First-principles data

B1 Na1 O2 in R3̄c, rhombohedral
functional: r2SCAN
calculated direct band gap: 4.89 eV

O3 Pb1 Si1 in P2/c, monoclinic
functional: HSE06+D3
calculated direct band gap: 4.23 eV

cubic Cu₃N
functional: HSE06
calculated direct band gap: 1.69 eV
measured: Cu3N (Pm-3m): smallest direct gap = 2.22 eV (film, deposited at N2 flow ratio 0.7, 5.0 Pa, Tauc plot)

Ba2B10O17 in P-1
functional: r2SCAN0
calculated direct band gap: 8.88 eV

orthorhombic CuGeO3 in Pmma
functional: PBE0
calculated direct band gap: 4.92 eV
measured: CuGeO3 (dehydrated dioptase type, R-3): band gap = 3.47 eV (powder, 300 K, UV-VIS reflectance)

melilite-type Sr₂MgSi₂O₇, on the r2SCAN structure
functional: an optimally tuned hybrid with spin-orbit coupling
calculated direct band gap: 8.47 eV

O2 Th1 in Fm3̄m, cubic, on the r2SCAN structure
functional: B3LYP
calculated direct band gap: 6.58 eV
measured: band gap = 5.75 eV

Cs5 P5 Se12 in P4̄, tetragonal
functional: BLYP
calculated direct band gap: 1.44 eV
measured: optical gap = 2.17 eV (approximate, absorption edge)

Ga4 S7 Sn1 in Pc, monoclinic, on the r2SCAN structure
functional: HSE06 with spin-orbit coupling
calculated direct band gap: 3.45 eV
measured: band gap = 3.1 eV

Mo4 O15 Y2 in P2₁/c, monoclinic
functional: PBEsol
calculated direct band gap: 3.39 eV

Mg3 N4 Si1 Sr1 in I4₁/a, tetragonal
functional: r2SCANh
calculated direct band gap: 4.22 eV

L21 Ru₂TiSi
functional: HSE06
calculated direct band gap: 1.27 eV

K2 O2 in Cmce, orthorhombic
functional: PBE0
calculated direct band gap: 4.86 eV

Cs2 Hg3 I8 in Cm, monoclinic
functional: optB88-vdW
calculated direct band gap: 1.47 eV

alpha-BaZn₂As₂, on the r2SCAN structure
functional: r2SCANh
calculated direct band gap: 0.95 eV

zircon-type ScPO₄
functional: r2SCAN+D3
calculated direct band gap: 5.49 eV

S1 Se1 Zr1 in P3m1, trigonal, on the r2SCAN+rVV10 structure
functional: B3LYP
remark: it relaxed far from the starting structure
calculated direct band gap: 2.39 eV

alpha-TeO2 in P41212
functional: HSE06+D3
calculated direct band gap: 4.31 eV
measured: smallest direct gap = 3.79 eV (alpha-TeO2 (paratellurite), powder, diffuse reflectance spectroscopy)

Na2In2SiS6 in Cc, on the r2SCAN structure
functional: G0W0 from PBE
calculated direct band gap: 3.88 eV
measured: band gap = 3.27 eV (monoclinic)

orthorhombic PdS₂, on the r2SCAN structure
functional: CAM-B3LYP
calculated direct band gap: 4.81 eV

carlinite (Tl₂S)
functional: HSE06, corrected for spin-orbit coupling
calculated direct band gap: 1.50 eV
measured: band gap = 1.12 eV (anti-CdI2-type superstructure, optical absorption)

zinc-blende BeS in F4̄3m, cubic, on the r2SCAN structure
functional: LAK
calculated direct band gap: 6.53 eV

LiNbO3-type LiTaO₃, on the r2SCAN structure
functional: r2SCAN0
calculated direct band gap: 6.54 eV
measured: smallest direct gap = 4.9 eV (298 K)

chalcopyrite CuInS₂, on the r2SCAN structure
functional: GLLB-SC
calculated direct band gap: 1.13 eV
measured: band gap = 1.5 eV (chalcopyrite)

Cu1 In3 K2 Se6 in C2/c, monoclinic, on the r2SCAN+rVV10 structure
functional: HISS
calculated direct band gap: 2.25 eV

Br9 Cs3 Sb2 in P3̄m1, trigonal
functional: r2SCAN0
calculated direct band gap: 3.29 eV
measured: optical gap = 2.3 eV (trigonal)

alpha-Al2O3 in R-3c, on the r2SCAN structure
functional: DD-RSH-CAM
calculated direct band gap: 10.07 eV
measured: band gap = 9.0 eV (sapphire)

B2 Bi2 O7 Zn1 in Pba2, orthorhombic, on the r2SCAN structure
functional: PBE0
calculated direct band gap: 4.67 eV

O1 Se1 Th1 in P4/nmm, tetragonal
functional: HSE06, corrected for spin-orbit coupling
calculated direct band gap: 1.29 eV
measured: band gap = 1.65 eV (single crystal, single-crystal optical absorption)

lawsonite (CaAl₂Si₂O₇(OH)₂·H₂O) in Cmcm, orthorhombic
functional: HSEsol
calculated direct band gap: 7.22 eV

9R-BaRuO₃
functional: HSE06
calculated direct band gap: 0.93 eV

zinc-blende BeSe in F-43m
functional: PBE+D3
calculated direct band gap: 4.52 eV
measured: smallest direct gap = 5.5 eV (zincblende, direct gap at zone centre)